When Li2ScPaSe4 (P2/m) is calculated with DFT (r2SCAN), the occupation n_3d per Sc atom is 1.7, the occupation n_6d per Pa atom is 2.6, the occupation n_5f per Pa atom is 1.8, the Pa 5f-band center vs. E<sub>F</sub> (occupied states) is -1.29 eV, the occupation n_4p per Se atom is 4.7 and the Se 4p-band center vs. E<sub>F</sub> (occupied states) is -3.89 eV. When Nb<sub>4</sub>VSn<sub>2</sub> (R-3m, no. 166) is calculated with DFT (r2SCAN), the interband imaginary permittivity ε″ at 0.5 eV is 56, the interband imaginary permittivity ε″ at 0.75 eV is 41, the interband imaginary permittivity ε″ at 1 eV is 36, the interband imaginary permittivity ε″ at 1.25 eV is 32, the interband imaginary permittivity ε″ at 1.5 eV is 30 and the interband imaginary permittivity ε″ at 2 eV is 27. We ran DFT (r2SCAN) on ordered Cs<sub>1.5</sub>K<sub>0.5</sub>ZnH<sub>4</sub> (P-3m1, no. 164) and found that its formation energy per atom is -0.32 eV/atom. When BaAcFeO<sub>4</sub> (I4mm, no. 107) is calculated with r2SCAN+U, the m<sub>n</sub>* parallel to the (001) plane is 18 m0 and the c-axis electron effective mass is 5.5 m0. We ran r2SCAN + spin-orbit coupling on C<sub>2</sub>H<sub>6</sub>S<sub>2</sub> (P2<sub>1</sub>/c, no. 14) and found that its magnitude of the valence-band spin splitting is 0.00 meV, its valence-band spin-splitting strength α<sub>v</sub> is 0.00 eV Å, its magnitude of the conduction-band spin splitting is 0.00 meV and its spin-splitting parameter α of the conduction band is 0.00 eV Å. When SiO2 (P-1) is calculated with hybrid DFT (HSE06), the calculated direct band gap is 7.66 eV and the calculated SOC-corrected band gap is 7.63 eV. Experiment gives SiO2 (P42/mnm) an optical gap of 8.75 eV (single crystal, 290 K, optical absorption threshold). Experiment gives SiO2 (phase not stated) a band gap of 9.0 eV (300 K). When Sc<sub>5</sub>Pd<sub>4</sub>In (P4/mmm, no. 123) is calculated with DFT (r2SCAN), the L* is 72, the CIELAB a* is 2, the b* coordinate in CIELAB colour space is 19 and the C* is 20. We ran r2SCAN+rVV10 shifted to the HSE06 gap on C<sub>5</sub>H<sub>10</sub>Cl<sub>2</sub>O<sub>2</sub> (Cc, no. 9) and found that its real part of the refractive index at 589 nm with the electric field 40° off the a axis is 1.59, its real part of the refractive index for E ∥ b at 589 nm is 1.62 and its n(589 nm) at 48° from c is 1.66.